Calculated properties

| Formula | Space group | Theory | Volume [Å³/atom] | lab value |
|---|---|---|---|---|
| BeZnSi2N4 | Pmc21 | DFT-HSE06 | 9.3 | - |
| Zn3Ni4Ge | C2/m | DFT-r2SCAN | 11.7 | - |
| Sc7Te10 | P21/m | r2SCAN+rVV10 | 29.3 | - |
| InLi5O4 | Pbca | DFT-HSE06 | 10.2 | - |
| Sn4Ag4La3 | Immm | DFT-r2SCAN | 25.4 | - |
| AlPt2O6 | P42/mnm | DFT-r2SCAN | 10.2 | - |
| Ga9Pt2Tm3 | Immm | DFT-r2SCAN | 17.8 | - |
| Ir7Os2B | P-6m2 | DFT-r2SCAN | 13.4 | - |
| TaZnMgN3 | Cc | DFT-HSE06 | 12.9 | - |
| Y2Si4N7 | P1 | DFT-r2SCAN | 12.2 | - |
| V2NiO6 | C2/m | r2SCAN+U | 11.0 | V2NiO6 (P-1): volume 10.88 Å³/atom (diffraction) |
| WNb5Ba4CsO20 | Pmmm | DFT-r2SCAN | 16.7 | - |
| Rb4Ba4TiNb2WO17 | P1 | DFT-r2SCAN | 18.3 | - |
| Ti7Ga8PbO28 | P1 | DFT-HSE06 | 12.1 | - |
| Y18MnMo5O36 | P-1 | r2SCAN+U | 14.1 | - |
| Ti28CsB32O8N8 | P3m1 | r2SCAN+rVV10 | 10.1 | - |